Crystal  Symmetry  Case  Theory  Remark  Result  experimental value
LiGe  I41/amd  -  r2SCAN, for the best-conducting or the mean polarisation  -  energy ħω_pl of the lowest plasma resonance (highest-conductivity or mean polarisation) 15.41 eV  -
BaRe2O8  P31m  -  r²SCAN  without LO-TO splitting  highest optical phonon frequency at Γ 1024 cm⁻¹  -
Li₂InGeO₃N  Pmn2₁  -  HSE  -  calculated direct band gap 2.78 eV; density ρ 4.72 g/cc; E_compound − E_competing phases 93 meV/atom  -
NdCr(BO₃)₂  R-3  temperature: 300  HSE  -  four-phonon scattering rate normalized to the total rate for heat-carrying phonons at room temperature (BTE at the HSE06 level) 5.9 %; mean free path above which phonons carry half of the heat at room temperature (Boltzmann transport, HSE06) 35.5 nm; HSE06 gain in phonon thermal conductivity at room temperature on removing isotope scattering 1.7 %  -
Cu₃Ga₂VO₆  Cmcm  -  r2SCAN+U  the magnetic order is undecided  largest local moment 1.55 Bohr magnetons; saturation magnetization 0.17 T; energy by which FM order is favored over the best competing order 0.0 meV per magnetic atom  -
WSeS  P-6m2  -  HSE06+D3  -  calculated E_gap 1.17 eV  WSeS (P3m1): optical gap = 1.9 eV (film, 1 layer, 0 K, photoluminescence)
Ni₁₂B₃P  Pm  (120) facet, treated as non-magnetic  GGA-PBEsol  -  specific surface energy 2.64 J m⁻²  -
LiSiB  F-43m  -  r²SCAN  -  bulk elastic modulus 121 GPa  -
SrCaSn₂O₆  Pmmn  (103) facet  r²SCAN  -  IP 4.79 eV  -
Pb₃Bi₂Te₆  C2/m  -  r2SCANh  -  formation energy from the elements -0.37 eV/atom  -
CaAlO(BO₃)  Ccc2  -  r²SCAN  -  static relative permittivity 6.5  -
RhPtSi  P4/nmm  -  r²SCAN  -  density ρ 12.17 g/cc; cohesive energy 6.08 eV/atom; density of states at the Fermi energy 0.32 per eV per atom  -